Computed values

formula & symmetry & case & theory & remark & result & measured \\
\hline
Li-Ni compound Li5Ni & No. 189 & constrained to the Li5Pd lattice & DFT-LDA & - & density of states within about 0.2 eV of the Fermi level 0.386 states/eV per atom & - \\
niobium sulfide (NbS) & No. 187 & biaxial ε∥ = -2%, (10-10) plane & MS-B86bl & - & density of states within about 0.2 eV of the Fermi level 0.580 states/eV per atom; mean Fermi velocity 5.981 10⁵ m/s; energy relative to the unstrained cell 14.47 meV/atom; mean in-plane stress, positive in tension -7.449 GPa & - \\
Hf-Nb-Cu compound HfNbCu & No. 129 & - & AM05 & - & density of states within about 0.2 eV of the Fermi level 0.793 states/eV per atom & - \\
Fe3Ge & Pm-3m & -2% uniaxial strain along [111] & DFT (PBEsol) & - & density of states within about 0.2 eV of the Fermi level 0.787 states/eV per atom; mean Fermi velocity 2.304 10⁵ m/s; spin polarisation near the Fermi level -62.62 %; largest spin moment on one atom 2.127 μB; energy relative to the unstrained cell 4.396 meV/atom; uniaxial stress, positive in tension -6.137 GPa & unstrained Fe3Ge (Pm-3m): ordered moment 2.2 μB (for Fe, by magnetisation measurements) \\
tantalum tungsten molybdenum phosphide (TaWMo2P4) & No. 25 & - & hybrid DFT (HSE06) & - & density of states within about 0.2 eV of the Fermi level 0.347 states/eV per atom & - \\
Sr-Ag-Zn compound Sr2AgZn & No. 123 & - & DFT-LDA & - & density of states within about 0.2 eV of the Fermi level 0.836 states/eV per atom & - \\
Nb-Ni-Ir-Pt compound NbNiIrPt & No. 47 & - & DFT (PBEsol) & - & density of states within about 0.2 eV of the Fermi level 0.393 states/eV per atom; mean Fermi velocity 3.451 10⁵ m/s; shear modulus (Hill average) 138.6 GPa; Young's modulus (Hill average) 357.7 GPa; Poisson's ratio (Hill average) 0.290; longitudinal speed of sound in a polycrystal 5.432 km/s & - \\
Mg2YSi2 & P4/mmm & +1.6% biaxial strain in the (001) plane, other dimensions held & mBEEF & - & density of states within about 0.2 eV of the Fermi level 0.290 states/eV per atom; energy relative to the unstrained cell 5.430 meV/atom; mean in-plane stress, positive in tension 2.768 GPa & - \\
Pd-Al compound Pd7Al & No. 225 & constrained to the Ag7Al lattice & vdW-DF3-opt1 & - & density of states within about 0.2 eV of the Fermi level 1.558 states/eV per atom & - \\
titanium gallium nitride (Ti6Ga2N) & No. 164 & - & r2SCAN+D3(BJ)-ATM & - & density of states within about 0.2 eV of the Fermi level 0.930 states/eV per atom & - \\
Pd-Pt-Fe compound PdPt5Fe2 & No. 139 & - & DFT (r2SCAN) & not the ground state & density of states within about 0.2 eV of the Fermi level 0.698 states/eV per atom; spin polarisation near the Fermi level -30.87 %; largest spin moment on one atom 3.571 μB & - \\
Zr4NiCu & P4/mmm & - & hybrid DFT (HSE06) & - & density of states within about 0.2 eV of the Fermi level 0.473 states/eV per atom; shear modulus (Hill average) 50.29 GPa; Young's modulus (Hill average) 132.0 GPa; elastic constant C11 206.4 GPa; elastic constant C12 59.20 GPa; elastic constant C13 91.80 GPa & - \\